PET-MAD-S 1.6 (machine-learned potential) run on YScF6 [Fm-3m] finished: wavenumber of the lowest-lying optical phonon at the Brillouin zone centre (negative if imaginary) = -41.27 cm^-1
DFT-r2SCAN run on trigonal AgInRuH6 (silver indium ruthenium hydride) [P312, No. 149] finished: mean atomic volume = 10.1 Å³ per atom
PET-OMat-S (machine-learned potential) run on monoclinic BaAs2 (barium arsenide) [P21/m, No. 11] finished: ΔE_f = -0.77 eV per atom
r2SCAN+rVV10 run on rhombohedral vanadium aluminum carbide [R-3m, No. 166] finished: ΔE_f = -0.51 eV per atom [lab value: V2AlC (P63/mmc): formation enthalpy -188 kJ/mol, or -0.488 eV per atom (give or take 0.037, at 298 K, from a reaction's equilibrium temperature)]
DFT-HSE06 run on BeCd3TeSe3 [R3m] finished: mean atomic volume = 27.0 Å³ per atom
DFT-r2SCAN run on tetragonal Sc2ZrAlN (scandium zirconium aluminum nitride) [P4/mmm, No. 123] finished: volumetric mass density = 4.294 g/cm^3, ⟨d_NN⟩ = 2.382 Å, cell parameter a = 4.382 Å, lattice parameter c = 4.474 Å, average nearest-neighbor distance at the 2-coordinate Zr site = 2.237 Å
PET-OMat-S (machine-learned potential) run on TaMoVCrC2 [P4mm], +2% uniaxial strain along [110] finished: strain-induced change in total energy = 6.814 meV atom⁻¹, uniaxial stress σ (positive in tension) = 9.105 GPa
BEEF-vdW run on tetragonal V4CrFe intermetallic [P4/mmm, No. 123], biaxial ε_∥ = +2%, (001) plane finished: wavenumber of the lowest-lying optical phonon at the Brillouin zone centre (negative if imaginary) = 112.5 cm^-1
MS-PBEl run on tetragonal TiRh2Al intermetallic [P4/mmm, No. 123] finished: ΔE_f = -1.01 eV per atom
DFT-r2SCAN run on monoclinic CsRb3Pd2Te4 (cesium rubidium palladium telluride) [C2, No. 5] finished: volumetric mass density = 5.059 g/cm^3, ⟨d_NN⟩ = 3.089 Å, cell parameter a = 9.201 Å, unit-cell parameter b = 10.89 Å, lattice parameter c = 8.128 Å, β angle of the conventional unit cell = 116.3 degrees
DFT-HSE06 run on trigonal MoTa2V3C3 (molybdenum tantalum vanadium carbide) [P3m1, No. 156] finished: calculated bandgap energy = 0.00 eV
DFT-PBEsol run on monoclinic ordered Sn0.5Ge0.5Se2 [C2, No. 5] finished: mean atomic volume = 28.7 Å³ per atom
vdW-DF-C09 run on Cd3Se2Te [I-4m2] finished: calculated E_g^dir = 0.480 eV
WC run on cubic Rb3TeH [Pm-3m, No. 221], same cell size and shape as K3TeH finished: calculated bandgap energy = 2.74 eV
DFT-PBEsol run on tetragonal MoCu2Al intermetallic [P4/mmm, No. 123] (remark: without LO-TO splitting) finished: top zone-centre optical mode = 368 cm^-1
GW (G0W0@PBE) run on tetragonal LiBeP (lithium beryllium phosphide) [P4/nmm, No. 129], uniaxial [001] strain of -0.75% finished: calculated E_g^dir = 2.408 eV
PET-OMat-S (machine-learned potential) run on cubic CsZnSb (cesium zinc antimonide) [F-43m, No. 216] finished: ΔE_f = 0.08 eV per atom
DFT-PBEsol run on monoclinic Pb3SnS4 (lead tin sulfide) [C2/m, No. 12], biaxial ε_∥ = -0.75%, (001) plane (remark: without LO-TO splitting) finished: top zone-centre optical mode = 234 cm^-1
HSE03 run on orthorhombic Ca3GeO [Imma, No. 74], +2.25% equibiaxial strain in (001), other strain components zero finished: calculated bandgap energy = 0.50 eV [lab value: Ca3GeO (Imma): optical gap 0.8 eV (from a Tauc plot for a direct gap, at room temperature, by diffuse reflectance, on a pressed powder)]
LAK run on orthorhombic Nb2RuMo intermetallic [Pmmm, No. 47] finished: electronic density of states near the Fermi level (within about 0.2 eV) = 0.665 states/eV per atom, mean magnitude of the group velocity on the Fermi surface = 4.343 10⁵ m/s
HSEsol+SOC run on cubic TaAuZn2 intermetallic [Fm-3m, No. 225] finished: calculated bandgap energy = 0.00 eV
DFT-r2SCAN run on rhombohedral Ni3Zn3Si (nickel zinc silicide) [R-3m, No. 166] finished: basal-plane ρ_e-ph at 300 K = 20.97 micro-ohm cm, phonon resistivity ρ_ph parallel to c at T = 300 K = 17.04 micro-ohm cm, electron-phonon coupling constant λ = 0.451, electronic MFP λ_e (T = 300 K) = 5.526 nm
r2SCAN+rVV10 run on orthorhombic LaNiSi (lanthanum nickel silicide) [Fdd2, No. 43] finished: electronic density of states near the Fermi level (within about 0.4 eV) = 0.725 states/eV per atom
OFR2 run on rhombohedral Ta4Mo intermetallic [R-3m, No. 166], uniaxial [11-20] strain of +1.5% finished: mean atomic volume = 17.3 Å³ per atom
DFT-HSE06 run on Sm6ZnCu2Al3 [Cmmm] finished: net magnetic moment μ = 3.00 μB per atom
DFT-r2SCAN run on tetragonal ordered Cs0.5Rb0.5I [P4/mmm, No. 123] finished: wavenumber of the lowest-lying optical phonon at the Brillouin zone centre (negative if imaginary) = 39.89 cm^-1
PET-OMat-S (machine-learned potential) run on NbCu2 [I4/mmm] finished: ΔE_f = 0.08 eV per atom
TASK run on Ti2CuPd5 [I4/mmm], -1.2% biaxial strain in the (001) plane finished: net magnetic moment μ = 0.16 μB per atom
GAM run on tetragonal LaRuP (lanthanum ruthenium phosphide) [P4/nmm, No. 129] finished: electronic density of states near the Fermi level (within about 0.2 eV) = 0.399 states/eV per atom
DFT-PBEsol run on rhombohedral ordered Mo0.25W0.75Se3 [R-3, No. 148] finished: transverse sound velocity v_t of the polycrystalline aggregate = 2.821 km s⁻¹, θ_D from the mean sound velocity = 334.2 K
DFT-r2SCAN run on tetragonal Pt2Ni4Al3Ge3 (platinum nickel aluminum germanide) [I4/mmm, No. 139] (remark: without LO-TO splitting) finished: top zone-centre optical mode = 317 cm^-1
DFT-r2SCAN run on tetragonal Cs2TaOF5 [I4mm, No. 107] finished: ΔE_f = -3.33 eV per atom